Computed values

Task: estimate the r²SCAN result for Ag2BeSiO4 [Pc].
Answer: compression modulus 137 GPa

Q: What does r²SCAN give for hcp Co?
A: The net magnetic moment μ is 1.8 μ_B/atom.
In the lab, it shows a saturation moment per atom of 1.72 μB (single crystal, Magnetization curves down to 2.4 K).

Q: What does r²SCAN+U give for MnFeO3 [P-1]?
A: The maximum magnetic moment on an individual atom is 3.88 μB, the μ0M is 0.23 T and the energy gain of the FM state over the most stable alternative spin configuration is -147 meV per magnetic atom.

Q: What does r²SCAN give for BeTiBO4 [Pnma]?
A: The enthalpy of formation is -2.8 eV atom⁻¹.

Task: estimate the r²SCAN, quasi-harmonic to first order result for CoO2 [Pnnm].
Answer: r2SCAN-calculated average linear thermal expansivity at room temperature 6.9 10⁻⁶/K, r²SCAN mean coefficient of linear thermal expansion (CLTE) between 300 and 1000 K 9.2 10⁻⁶/K, mode-averaged Grüneisen parameter at room temperature calculated with the r²SCAN functional 1.43 and isochoric temperature derivative of pressure at room temperature from r2SCAN 4.67 MPa/K

Task: estimate the r²SCAN result for Ag2CdGeTe4 [I-42m].
Answer: ε∞ (r2SCAN) 12.05

Q: What does Boltzmann equation in r²SCAN, with Sr's mass set to 40.1 give for SrCaO2 [R-3m] (temperature: 300, grain: 20, mass of: Sr, mass: 40.1)?
A: The wave-like tunneling fraction of the lattice thermal conductivity at room temperature from the Boltzmann transport equation in r2SCAN with the mass of one element altered is 1.68 %, the four-phonon contribution to the total scattering rate of heat-carrying phonons at room temperature with one element's mass modified (BTE, r2SCAN) is 11.9 %, the phonon mean free path at 50% cumulative lattice thermal conductivity at room temperature (BTE, r2SCAN, one element's mass changed) is 20.2 nm, the lattice thermal conductivity along the a axis at room temperature from the Boltzmann transport equation in r2SCAN with the atomic mass of one element changed is 13.01 W m-1 K-1, the b-axis lattice thermal conductivity at room temperature (BTE, r2SCAN) with the atomic mass of one element changed is 13.01 W m-1 K-1 and the κph ∥ c (300 K, phonon BTE, DFT-r2SCAN, modified mass for one element) is 14.32 W m-1 K-1.

Q: What does r²SCAN+rVV10 give for MgCuSn [F-43m]?
A: The theoretical density is 5.89 g/cm³, the formation energy with respect to competing phases is -33 meV/atom, the cohesive energy of the solid is 3.31 eV atom⁻¹ and the DOS(EF) is 0.32 per eV per atom.

Q: What does GGA-PBEsol give for Fe3Co2Al [P-3m1]?
A: The intrinsic (phonon-limited) resistivity along the easy transport direction at room temperature is 10.02 uOhm cm, the mean spin polarization of the phonon-limited electrical conductivity is 81 %, the unsigned mean current spin polarisation with phonon scattering alone is 81 % and the maximum spin polarization of the phonon-limited current over all directions is 86 %.

Task: estimate the r²SCAN+rVV10 result for TiNb2Te [P4/nmm].
Answer: enthalpy of formation -0.4 eV atom⁻¹

Q: What does HSE give for ZnTiN2 [I-42d]?
A: The calculated min. direct gap is 3.70 eV.

Task: estimate the r²SCAN+rVV10 result for SrO2 [P3121].
Answer: shear modulus of elasticity 23 GPa and elastic modulus 65 GPa